First-principles data

monoclinic Mg4Pt3AuGa2 (space group C2, monoclinic), +3% biaxial strain in the (001) plane, other dimensions held by HSE06 => density of states N(E) averaged over approximately E_F ± 0.2 eV 0.264 states/eV per atom, energy relative to the unstrained structure 22.31 meV atom⁻¹, mean in-plane stress σ_∥ (positive = tensile) 6.205 GPa
tetragonal HfZr3Ta4N4 (space group I4mm, tetragonal) by PBEsol => longitudinal acoustic velocity (polycrystalline average) 5.546 km/s, isotropic aggregate V_S 2.943 km/s, Debye temperature from elastic constants 405.5 K
trigonal La2Au2SbP (space group P3m1, trigonal) by r2SCAN => formation energy from the elements -1.07 eV per atom
ZrRu3B (space group Pm-3m) by LDA => density of states N(E) averaged over approximately E_F ± 0.2 eV 0.537 states/eV per atom
AlN (space group Fm-3m), -0.5% biaxial strain in the (001) plane by LC-ωPBE => computed E_g^dir 13.17 eV [lab value: AlN (F-43m): smallest direct gap 5.93 eV (film, spectroscopic ellipsometry)]
hexagonal Zr2NS (space group P63/mmc, hexagonal) by MACE-MPA-0 (machine-learned potential) (remark: without LO-TO splitting) => top zone-centre optical mode 460 cm^-1
monoclinic BeMg3Te4 (space group Cm, monoclinic), -0.5% uniaxial strain along [010] by HSE06 => computed energy gap 3.10 eV
rhombohedral LiSmS2 (space group R-3m, rhombohedral) by LDA+U => magnetization M 1.26 μB/atom